Within PET-OMat-S (machine-learned potential), cubic potassium germanium iodide (remark: without LO-TO splitting) is found to have a highest-frequency Γ mode without LO–TO splitting of 62 1/cm. CdZn3Te4 [Amm2, no. 38] was studied in MACE-MPA-0 (machine-learned potential), where its E_f equals -0.5 eV atom⁻¹. HfSn3S7Se [P3m1] was studied in rev-vdW-DF2, where its hole effective mass mh* harmonically averaged over directions equals 0.523 m0. BaCaHfZrO6 [I-4, no. 82] ((100)-plane biaxial strain: +1%) was studied in LDA, where its calculated direct gap Eg,dir equals 3.740 eV. Within r2SCAN, BaYCr3O7 [Cmm2, no. 35] is found to have a total magnetic moment per atom of 0.8 μB per atom. Fe3AlO6 [R3, no. 146] was studied in rigid-ion Morse (force field) (remark: without LO-TO splitting), where its highest-frequency Γ mode without LO–TO splitting equals 878 1/cm. Within LDA, InGa3P4 [P3m1, no. 156] is found to have an atomic volume of 21 Å3/atom. Within HSE06@PBE, NaLi5P2 [P3m1, no. 156] ((0001)-plane biaxial strain: +1%) is found to have a calculated energy band gap of 1.6 eV. Within PET-OMAD-S+D3(BJ) (machine-learned potential), WMo3S6Te2 [Imm2, no. 44] (biaxially strained by +3% in the (010) plane, cell otherwise fixed) is found to have an E_strained − E_unstrained of 25.72 meV atom⁻¹ and a mean biaxial stress (tension positive) of 6.964 GPa. Within PBE+D3(BJ), zinc germanium nitride [P-6m2, no. 187] is found to have a mass per unit volume of 5.337 g cm⁻³, an average nearest-neighbor distance ⟨dNN⟩ of 1.881 Å, a cell parameter a of 3.259 Å, a cell parameter along the c axis of 5.617 Å and a mean Ge-site bond distance (CN = 3) of 1.881 Å. Within HSE06@PBE, AlB2N3 [R32, no. 155] is found to have a calculated energy band gap of 2.7 eV. Within AM05, wurtzite GaN [P63mc] (-2% biaxial strain in the (0001) plane) is found to have a hole effective mass mh* harmonically averaged over directions of 0.429 m0, an E_strained − E_unstrained of 12.02 meV atom⁻¹ and a mean biaxial stress (tension positive) of -8.816 GPa. In experiments on unstrained GaN (P63mc), the hole mass is 0.6 m_e (density-of-states). FeCoNi2 [Pmm2, no. 25] was studied in PBEsol, where its DOS within ~0.2 eV of EF equals 0.721 states/eV per atom, its spin polarisation near the Fermi level equals -57.79 % and its highest spin moment of any atom equals 2.776 μB. TaMo3S6Se2 [Pm] (-1% biaxial strain in the (001) plane) was studied in PBE+D3(BJ) (remark: doubtful), where its DOS within ~0.4 eV of EF equals 0.259 states/eV per atom. Within RPBE+D3(BJ), Sb4Al2P3As3 [P3m1] (at 2 GPa) is found to have a calculated energy band gap of 0.0 eV. Within PBE0, zinc blende cadmium sulfide ((001)-plane biaxial strain: +3%) is found to have a calculated energy band gap of 2.3 eV. Measurements on unstrained CdS (sphalerite, F-43m) find a band gap of 2.4 eV. Sn2AsBr [Amm2, no. 38] (-1.5% axial strain in the [100] direction) was studied in LDA, where its atomic volume equals 26 Å3/atom. TiInP2 [P4/mmm] was studied in PBEsol, where its DOS within ~0.2 eV of EF equals 0.521 states/eV per atom and its mean Fermi velocity ⟨vF⟩ equals 5.223 10⁵ m/s. Within PBE, BaTi3O6 [P4/mmm] (at 6 GPa) is found to have a total magnetic moment per atom of 0.2 μB per atom. zinc blende SiGe [F-43m, no. 216] was studied in GFN1-xTB (tight binding) (remark: without LO-TO splitting), where its highest-frequency Γ mode without LO–TO splitting equals 332 1/cm. In the lab, Si0.5Ge0.5 (diamond-type random alloy, Fd-3m) shows a highest zone-centre phonon of 490 cm⁻¹ (film, 300 K, Raman scattering). LaBiAl2O6 [P-3m1, no. 164] was studied in PBEsol, where its calculated direct gap Eg,dir equals 2.402 eV. Within PBE, EuTlSSe [R3m] (on the lattice of YbTlSSe) is found to have a total magnetic moment per atom of 1.6 μB per atom. CdZnSn2O6 [R3, no. 146] was studied in HSE06+D3(BJ), where its calculated direct gap Eg,dir equals 2.835 eV. Within LDA, MoFe2B4 [Immm, no. 71] (-1.5% axial strain in the [010] direction) is found to have a calculated energy band gap of 0.0 eV. Within PBEsol, Li3In2CoO6 [C2/m] (remark: doubtful) is found to have an electron effective mass of 2.05 m0. MgCd2ZnO4 [P3m1] was studied in MACE-MPA-0 (machine-learned potential) (remark: without LO-TO splitting), where its highest-frequency Γ mode without LO–TO splitting equals 541 1/cm. GdNi [Cmcm, no. 63] (-2.4% axial strain in the [001] direction) was studied in MACE-MPA-0 (machine-learned potential), where its E_strained − E_unstrained equals 1.312 meV atom⁻¹ and its longitudinal stress in uniaxial tension (+) or compression (−) equals -0.824 GPa. Within PET-OMAD-S (machine-learned potential), ZrSc3N4 [Pm-3m, no. 221] is found to have an atomic volume of 11 Å3/atom. Within PET-OMat-S (machine-learned potential), cubic BAs [F-43m] is found to have an atomic volume of 14 Å3/atom. In the lab, it shows a volume of 13.63 Å³/atom (diffraction). Within PBE, PtWO4 [P2/c, no. 13] is found to have a DOS within ~0.4 eV of EF of 0.396 states/eV per atom. W4S5Se3 [Cm, no. 8] (+1% axial strain in the [001] direction) was studied in PBE+D3(BJ), where its cell parameter a equals 25.39 Å, its unit-cell parameter b equals 3.194 Å, its cell parameter along the c axis equals 5.594 Å, its mass per unit volume equals 8.501 g cm⁻³, its average nearest-neighbor distance ⟨dNN⟩ equals 2.441 Å and its smallest first-neighbour distance of tungsten equals 2.404 Å. SnGe13 [Cm, no. 8] (biaxially strained by -3% in the (010) plane, cell otherwise fixed) was studied in PBE0 (remark: doubtful: the step to a band edge, which was taken from another method's bands, may not hold here), where its calculated direct gap Eg,dir equals 1.095 eV.